Au7Ag [Pmmm], -0.75% uniaxial strain along [001]; DFT-PBE; volume 17.8 Å3/atom
A15 Nb3Si; DFT-PBEsol; volume 16.2 Å3/atom; vs experiment: Nb3Si (Pm-3m): volume = 18.79 Å³/atom (diffraction)
trigonal Pb2SiGe3 [P3m1, #156]; DFT (LDA); volume 27.6 Å3/atom
trigonal WMo2 [P-3m1, #164]; DFT-PBE; volume 15.9 Å3/atom
B2 CsI, under 2 GPa; DFT-r2SCAN; volume 43.6 Å3/atom; vs experiment: CsI (Pm-3m) at ambient pressure: volume = 47.62 Å³/atom (diffraction)
trigonal AuCuSn2 [P-3m1, #164]; PET-OMat-S (machine-learned potential); volume 21.6 Å3/atom
α-LiAlO2; DFT-PBE; volume 8.3 Å3/atom; vs experiment: LiAlO2 (P41212): volume = 10.43 Å³/atom (345 K, diffraction)
NaCl-type LaS; DFT-PBEsol; volume 24.5 Å3/atom; vs experiment: volume = 25.08 Å³/atom (diffraction)
CeNi4Cd [F-43m], -0.75% uniaxial strain along [001]; DFT-PBE; volume 14.8 Å3/atom; vs experiment: unstrained CeNi4Cd (F-43m): volume = 14.72 Å³/atom (diffraction)
monoclinic BiSbSeTe2 [C2/m, #12], C2/m configuration, 67% heteroatomic pairs; PBE+D3(BJ); volume 30.6 Å3/atom
hexagonal WAl [P-6m2, #187]; DFT-r2SCAN; volume 15.4 Å3/atom
CuIn4AuSn4 [C2], -0.75% biaxial strain in the (001) plane; PET-OMat-S (machine-learned potential); volume 24.9 Å3/atom
2H-SiC [P63mc, #186], -1% [11-20] uniaxial strain; EDIP (force field); volume 10.3 Å3/atom; vs experiment: unstrained SiC (P63mc): volume = 10.34 Å³/atom (diffraction)
HfZrSi2O8 [I-4m2], -1.2% uniaxial strain along [100]; PET-MAD-S 1.6 (machine-learned potential); volume 10.8 Å3/atom
hexagonal InTe [P63/mmc, #194], under biaxial strain of -1.2% in the (0001) plane; PBE+D3(BJ); volume 34.7 Å3/atom; vs experiment: unstrained InTe (Fm-3m): volume = 29.22 Å³/atom (diffraction)
monoclinic HfW2TiO8 [Pm, #6], under 8 GPa; MACE-MPA-0 (machine-learned potential) (remark: doubtful: it relaxed to a cell whose proportions differ from the given one's by over 8%); volume 11.6 Å3/atom
In5Al2Sb7 [R3m]; DFT-PBE; volume 34.6 Å3/atom
rhombohedral PbAs2Se2Te2 [R-3m, #166]; r2SCAN+rVV10; volume 27.2 Å3/atom
orthorhombic NaBiS2 [Cccm, #66]; MACE-MPA-0 (machine-learned potential); volume 24.2 Å3/atom
orthorhombic HfZr2TiO8 [C222, #21], under biaxial strain of -2% in the (001) plane; DFT-PBEsol; volume 13.2 Å3/atom
orthorhombic Ba2BiNbO6 [Amm2, #38], under 5 GPa; DFT-PBEsol (remark: doubtful: the k-mesh, or the interpolation on it, may be too coarse); volume 15.6 Å3/atom
orthorhombic Ge3SiO8 [Cmmm, #65], under biaxial strain of +1% in the (001) plane; DFT-PBE; volume 9.5 Å3/atom
hexagonal MgCo6Ge6 [P6/mmm, #191]; DFT-r2SCAN; volume 12.8 Å3/atom; vs experiment: volume = 13.27 Å³/atom (diffraction)
orthorhombic TiMo2 [Fmmm, #69]; DFT-PBE; volume 15.9 Å3/atom